Computed values

Calculations on a nanosheet of PbZnSeTe (two monolayers stacked with a 180° twist, selenium over hollow sites) with HISS yield a calculated band gap of 1.7 eV.

With HSE, we obtain for CaScCuSe3 (P21/m, no. 11) a calculated band gap of 1.3 eV.

With HSE, we obtain for sodium niobium oxide (P4mm, no. 99) a calculated band gap of 3.2 eV. In experiments on NaNbO3 (Pbcm), the optical gap is 3.5 eV (at an unstated temperature, by electron energy-loss spectroscopy, on a polycrystal).

With SCAN+rVV10, we obtain for ZnCd5Se2Te4 (P3m1, no. 156) a calculated band gap of 0.6 eV.

With r²SCAN, we obtain for YNi2In (Pmma, no. 51) a calculated band gap of 0.0 eV.

With HSEsol+SOC, we obtain for MoPt2-type VPt2 (Immm) a calculated band gap of 0.0 eV.

With HSE, we obtain for rocksalt quicklime a calculated band gap of 5.3 eV. In the lab, it shows a band gap of 6.9 eV (rocksalt).

Calculations on TiVB2 (Amm2) (1 + 1 superlattice) with r²SCAN-L yield a calculated band gap of 0.0 eV.

With HSE, we obtain for niobium subcarbide (P-3m1, no. 164) a calculated band gap of 0.0 eV. Experimentally, NbC0.5 (alloy, orthorhombic) has a band gap of 0 eV (a metal, no gap).

With HSE, we obtain for Hf4InGaC2 (R-3m, no. 166) (SL with (m, n) = (1, 1)) a calculated band gap of 0.0 eV.

Calculations on SrLaCo (Cmcm, no. 63) with HSE yield a calculated band gap of 0.0 eV.

With HSE, we obtain for MgVIrZn (F-43m) a calculated band gap of 0.6 eV.

Calculations on TaNbPd2 (Pccm, no. 49) (SL with (m, n) = (2, 2)) with GGA-PBEsol yield a calculated band gap of 0.0 eV.

Calculations on Mg2CrMoN4 (P-6m2, no. 187) (SL with (m, n) = (1, 1)) with HSE yield a calculated band gap of 0.0 eV.

Calculations on LiNaNb2Se6 (Amm2) with HSE06@PBE yield a calculated band gap of 1.7 eV.

Calculations on MnAsTe2 (R-3m, no. 166) (SL with (m, n) = (4, 4)) with GGA-PBEsol yield a calculated band gap of 0.0 eV.

With HSE, we obtain for AlAg (P-3m1, no. 164) (SL with (m, n) = (4, 4)) a calculated band gap of 0.0 eV.

Calculations on SrCaMgGa7 (P-4m2, no. 115) (SL with (m, n) = (2, 2)) with r²SCAN yield a calculated band gap of 0.0 eV.

Calculations on Ba2Ca4SeTe5 (C2/m) with HSE yield a calculated band gap of 2.3 eV.

With HSEsol, we obtain for ScTiAu2 (Pmm2) (1 + 1 superlattice) a calculated band gap of 0.0 eV.

With r²SCANh, we obtain for gallium niobate (P2/c, no. 13) a calculated band gap of 4.5 eV.

With GGA-PBEsol, we obtain for Zr4C (Pm-3m) a calculated band gap of 0.0 eV.

With DD-r²SCANH, we obtain for Rb2Al2BiAsH2 (Pc, no. 7) (SL with (m, n) = (2, 2)) a calculated band gap of 2.4 eV.

With HSE, we obtain for Rb2Sn2AsBi (P3m1) a calculated band gap of 0.4 eV.

Calculations on VW2Si3C6 (P3m1, no. 156) with OFR2 yield a calculated band gap of 0.0 eV.

Calculations on HfZr6In (P-6m2, no. 187) with LDA+SOC yield a calculated band gap of 0.0 eV.

With GW (G0W0@PBEsol), we obtain for Sn2SeS (Pm) (1 + 1 superlattice) a calculated band gap of 0.6 eV.

With HSEsol, we obtain for AuZn2 (Fm-3m, no. 225) a calculated band gap of 0.0 eV.

With DFT-LDA, we obtain for NbVTe4 (P-3m1, no. 164) (SL with (m, n) = (1, 1)) a calculated band gap of 0.0 eV.

With HSE, we obtain for CsRbZn2SbP (P3m1, no. 156) (SL with (m, n) = (1, 1)) (remark: doubtful: differences from other cells or methods may come from unequal k-meshes, smearings or other settings) a calculated band gap of 0.4 eV.

Calculations on Ta6WIr5 (Cmmm, no. 65) with HISS yield a calculated band gap of 0.0 eV.

Calculations on Pb2SeS (R-3m) (1 + 1 superlattice) with evGW@r²SCAN yield a calculated band gap of 0.9 eV. Measurements on PbS0.5Se0.5 (alloy, Fm-3m) find a band gap of 0.33 eV (300 K).